Calculated properties

Task: estimate the MACE-MPA-0 (machine-learned potential) result for SnZrS2 (R-3m) (at 0.5 GPa).
Answer: volume 22 Å³/atom

Q: What does DFT (PBEsol) give for NiSb3 (Im-3)?
A: The volume is 24 Å³/atom.

Task: estimate the rigid-ion Morse (force field) result for Mg3ZnSi2O8 (R-3m).
Answer: volume 10 Å³/atom

Task: estimate the DFT-LDA result for tetragonal ZrO2 (No. 137) (remark: doubtful).
Answer: volume 11 Å³/atom
In the lab, it shows a volume of 11.16 Å³/atom (diffraction).

Task: estimate the DFT-LDA result for hexagonal ZrNbN2 (No. 187).
Answer: volume 11 Å³/atom

Task: estimate the MACE-MPA-0 (machine-learned potential) result for monoclinic CrMo2Sc (No. 10) (-2% biaxial strain in the (100) plane).
Answer: volume 15 Å³/atom

Q: What does r2SCAN meta-GGA give for wurtzite GaN?
A: The volume is 11 Å³/atom.
Experiment gives it a volume of 11.52 Å³/atom (diffraction).

Q: What does DFT (PBEsol) give for orthorhombic ZrTa3C4 (No. 65)?
A: The volume is 11 Å³/atom.

Task: estimate the PET-OMat-S (machine-learned potential) result for LaAgNi (P-6m2).
Answer: volume 22 Å³/atom

Q: What does DFT-LDA give for Ta3WC4 (C2/m) (C2/m order with 46% unlike pairs)?
A: The volume is 11 Å³/atom.

Task: estimate the r2SCAN meta-GGA result for CaSrTi2O6 (Pmm2) (-1% biaxial strain in the (001) plane).
Answer: volume 12 Å³/atom

Task: estimate the DFT (PBE) result for cubic ReWO6 (No. 225).
Answer: volume 14 Å³/atom

Task: estimate the r2SCAN meta-GGA result for monoclinic AlGaNP (No. 8).
Answer: volume 15 Å³/atom

Q: What does DFT-LDA give for Mn2IrCo (C2/m) (at 7.5 GPa) (remark: not the ground state)?
A: The volume is 11 Å³/atom.

Task: estimate the DFT (PBEsol) result for Mg2Pb (Fm-3m) (+0.75% biaxial strain in the (001) plane).
Answer: volume 27 Å³/atom
Measurements on unstrained Mg2Pb (Fm-3m) find a volume of 26.38 Å³/atom (293 K, diffraction).

Q: What does revPBE give for rhombohedral ZnK4P2 (No. 166)?
A: The volume is 36 Å³/atom.
In the lab, it shows a volume of 34.53 Å³/atom (diffraction).